r²SCAN predicts that Sr3Ga4Al2 in C2/m has an electrons per atom (filled shells, Ga 4s) of 1.2, a band centre from the Fermi level (filled shells, Ga 4s) of -6.43 eV, an electrons per atom (filled shells, Ga 4p) of 2.6, a band centre from the Fermi level (filled shells, Ga 4p) of -2.17 eV, an electrons per atom (filled shells, Al 3p) of 2.3 and a band centre from the Fermi level (filled shells, Al 3p) of -2.76 eV.

HSE06 gives Rb₂P₂S₆ in Immm a calculated least direct gap of 2.76 eV and a calculated band gap with spin-orbit coupling of 2.74 eV.

r2SCAN+rVV10 predicts that Nd3Te4 in I-43d has a volume of 30.6 Å³ per atom. In experiments on Nd3Te4 (I-43d), the volume is 29.95 Å³/atom (diffraction).

r²SCAN predicts that β-K2CO3 in C2/c has a hole mass (along a) of 4.0 m_e and a hole mass (along b) of 4.7 m_e.

r²SCAN predicts that InLa₄N in Cmcm has a nearest neighbours (La–N) of 2.46 Å and a nearest neighbours (La–In) of 3.50 Å.

r²SCAN predicts that IrCuZn2 in I4/mmm has an electrons per atom (filled shells, Ir 5d) of 8.6, a band centre from the Fermi level (filled shells, Ir 5d) of -2.51 eV, an electrons per atom (filled shells, Cu 3d) of 9.8, a band centre from the Fermi level (filled shells, Cu 3d) of -3.23 eV, an electrons per atom (filled shells, Zn 3d) of 10 and a band centre from the Fermi level (filled shells, Zn 3d) of -7.43 eV.

r2SCAN+rVV10 predicts that PuAc₂K₃S₆ in C2/m has a mean Bader charge (K) of 0.81 e, a mean Bader charge (Ac) of 2.05 e, a mean Bader charge (Pu) of 1.85 e and a mean Bader charge (S) of -1.40 e.

r²SCAN gives In₂Ag₂ScYLi₂ in P4̄m2 a reflectance (450 nm) of 46 %, a reflectance (550 nm) of 47 %, a reflectance (633 nm) of 48 % and a reflectance (650 nm) of 48 %.